Task: estimate the GGA-PBEsol result for Na5AgTe3 (P-62m).
Answer: V/N 32 Å³ per atom

Q: What does GGA-PBEsol give for Sr3Ru2O7 (I4/mmm) (-2.4% uniaxial strain along [001])?
A: The unit cell dimension a is 3.933 Å, the lattice constant c is 19.82 Å, the ρ<sub>calc</sub> is 6.252 g/cm^3, the ⟨d<sub>NN</sub>⟩ is 2.092 Å, the d<sub>min</sub>(Ru–first shell) is 1.945 Å and the distance from ruthenium to the furthest atom in its first coordination sphere is 1.967 Å.
In the lab, unstrained Sr3Ru2O7 (I4/mmm) shows a = 3.88, c = 20.68 Å.

Task: estimate the MACE-MPA-0 (machine-learned potential) result for MoW3Si8 (C2/m).
Answer: ΔE<sub>f</sub> -0.4 eV/atom

Task: estimate the PBE+U result for Mg<sub>3</sub>Co<sub>3</sub>MnO<sub>8</sub> (R-3m, no. 166).
Answer: unit cell dimension a 5.997 Å and lattice constant c 14.76 Å

Task: estimate the GGA-PBEsol result for ordered Cd<sub>0.75</sub>Zn<sub>0.25</sub>S (P-43m, no. 215).
Answer: ρ<sub>calc</sub> 4.731 g/cm^3, ⟨d<sub>NN</sub>⟩ 2.408 Å, unit cell dimension a 5.712 Å and average distance from the S site to its 4 nearest neighbors 2.476 Å

Task: estimate the GGA-PBEsol result for ScZn<sub>5</sub> (P6/mmm, no. 191) (at the lattice parameters of ScNi<sub>5</sub>).
Answer: DOS within ~0.2 eV of E<sub>F</sub> 0.336 states/eV per atom

Task: estimate the r²SCAN result for elemental ruthenium (Im-3m, no. 229) (remark: doubtful: the cell is unstable against strain in DFT).
Answer: C11 66.95 GPa, C12 429.8 GPa and C44 191.4 GPa

Q: What does GGA-PBE give for PtHgO<sub>2</sub> (P2<sub>1</sub>/c, no. 14)?
A: The direction-averaged hole mass m<sub>h</sub> (harmonic mean) is 0.862 mₑ.

Task: estimate the GGA-PBE result for HfAl (P-6m2, no. 187) (remark: without LO-TO splitting).
Answer: highest phonon wavenumber at q = 0 (without LO–TO splitting) 289 1/cm

Q: What does vdW-DF-cx give for CdGa<sub>2</sub>SnO<sub>6</sub> (P-3m1, no. 164)?
A: The calculated energy gap is 0.0 eV.

Q: What does CHGNet 0.3.0+D3(BJ) (machine-learned potential) give for ordered PbZr<sub>0.5</sub>Ti<sub>0.5</sub>O<sub>3</sub> (P4mm, no. 99) (-3% axial strain along [001] at fixed cross-section)?
A: The energy relative to the unstrained structure is 5.822 meV atom⁻¹ and the stress along the uniaxial loading direction (positive for tension) is -4.654 GPa.

Q: What does EAM (force field) give for Ni<sub>3</sub>Fe (I4/mmm, no. 139) (+2.4% (001) biaxial strain, out-of-plane dimension fixed)?
A: The energy relative to the unstrained structure is 20.25 meV atom⁻¹ and the average in-plane stress (σ<sub>xx</sub> + σ<sub>yy</sub>)/2 (tensile > 0) is 11.32 GPa.

Task: estimate the GGA-PBE result for yttrium(III) fluoride (Pnma, no. 62) (+1.5% (001) biaxial strain).
Answer: energy relative to the unstrained structure 2.532 meV atom⁻¹ and average in-plane stress (σ<sub>xx</sub> + σ<sub>yy</sub>)/2 (tensile > 0) 2.043 GPa

Q: What does LDA give for CsKWF<sub>6</sub> (F-43m, no. 216)?
A: The DOS within ~0.2 eV of E<sub>F</sub> is 1.618 states/eV per atom.

Q: What does TPSS give for CoPtPAs (Pmm2, no. 25)?
A: The DOS within ~0.2 eV of E<sub>F</sub> is 0.610 states/eV per atom.

Task: estimate the r²SCAN result for Cd<sub>5</sub>Hg<sub>2</sub>SeTe<sub>6</sub> (Imm2, no. 44).
Answer: calculated direct gap E<sub>g</sub>,dir 0.549 eV

Q: What does PBE+D3(BJ) give for elemental selenium (P3<sub>1</sub>21, no. 152) (at 1.5 GPa)?
A: The calculated direct gap E<sub>g</sub>,dir is 0.292 eV.
Experimentally, Se (β, P21/c) at ambient pressure has a band gap of 1.74 eV.

Task: estimate the PBEsol+U result for rhombohedral bismuth iron oxide (at 8 GPa).
Answer: largest local spin magnetic moment μ<sub>spin</sub> 4.265 Bohr magnetons
As measured, BiFeO3 (R3c) at ambient pressure has an ordered moment of 3.8 μB (for Fe, approximate).

Q: What does r²SCAN give for a 2D sheet of WNbS<sub>3</sub>Se (in-plane uniaxial ε = -0.75%, ⊥ shortest lattice translation)?
A: The calculated energy gap is 0.0 eV.

Task: estimate the WC result for La<sub>2</sub>Zn<sub>17</sub> (R-3m, no. 166).
Answer: DOS within ~0.4 eV of E<sub>F</sub> 0.277 states/eV per atom

Task: estimate the GGA-PBE result for Mg<sub>2</sub>TiSiO<sub>6</sub> (R3, no. 146).
Answer: m<sub>e</sub>* 2.12 mₑ

Task: estimate the CHGNet 0.3.0+D3(BJ) (machine-learned potential) result for tetragonal bismuth(III) oxyiodide.
Answer: shear modulus (VRH average) 10.90 GPa, Young's modulus E in the Hill approximation 29.74 GPa, C11 65.22 GPa, C12 38.02 GPa, C13 25.91 GPa and C33 38.76 GPa

Q: What does LDA+SOC give for simple cubic elemental silicon?
A: The calculated energy gap is 0.0 eV.
In experiments on Si (diamond, Fd-3m), the band gap is 1.11 eV (298 K).

Task: estimate the LDA result for Co6GeSi (P4/mmm).
Answer: calculated energy gap 0.0 eV

Task: estimate the PBE+D3(BJ) result for HfSSe (P3m1, no. 156).
Answer: C33 41.46 GPa and C44 7.81 GPa

Q: What does GGA-PBE give for cubic PbVO<sub>3</sub> (Pm-3m, no. 221) (at 12 GPa)?
A: The V/N is 11 Å³ per atom.
Experimentally, PbVO3 (P4mm) at ambient pressure has a volume of 13.49 Å³/atom (293 K, diffraction).

Task: estimate the GGA-PBE result for TiPtSi (Pnma, no. 62) (at the lattice parameters of TiNiSi).
Answer: DOS within ~0.4 eV of E<sub>F</sub> 0.341 states/eV per atom

Task: estimate the r²SCAN result for Pt<sub>2</sub>Al<sub>3</sub> (P-3m1, no. 164).
Answer: unit cell dimension a 4.210 Å, lattice constant c 5.186 Å, ρ<sub>calc</sub> 9.827 g/cm^3, ⟨d<sub>NN</sub>⟩ 2.511 Å, d<sub>min</sub>(Al–first shell) 2.493 Å and distance from aluminum to the furthest atom in its first coordination sphere 3.043 Å
When it is measured, a = 4.207, c = 5.173 Å (Ni2Al3 type, powder XRD with LaB6 standard). When Pt2Al3 (phase not stated) is measured, the density is 9.862 g/cm³ (phase stable below 1794 K, X-ray).

Task: estimate the GGA-PBE result for KNaPbN<sub>2</sub> (P-4m2, no. 115) (under uniaxial strain of +1.5% in the [110] direction).
Answer: unit cell dimension a 4.130 Å, lattice constant c 6.418 Å, ρ<sub>calc</sub> 4.511 g/cm^3, ⟨d<sub>NN</sub>⟩ 2.473 Å, d<sub>min</sub>(Pb–first shell) 2.362 Å and distance from lead to the furthest atom in its first coordination sphere 2.362 Å

Task: estimate the PBE+U result for CrPrTeO6 (P-31c).
Answer: ΔE<sub>f</sub> -2.5 eV/atom

Task: estimate the GGA-PBEsol result for cubic SrTiO3 (Pm-3m) (at 2 GPa) (remark: doubtful).
Answer: direction-averaged hole mass m<sub>h</sub> (harmonic mean) 1.106 mₑ

Task: estimate the PBEsol+D3(BJ) result for CsLiSnN<sub>2</sub> (P-4m2, no. 115) (+1% (001) biaxial strain).
Answer: direction-averaged hole mass m<sub>h</sub> (harmonic mean) 1.436 mₑ, energy relative to the unstrained structure 1.530 meV atom⁻¹ and average in-plane stress (σ<sub>xx</sub> + σ<sub>yy</sub>)/2 (tensile > 0) 1.335 GPa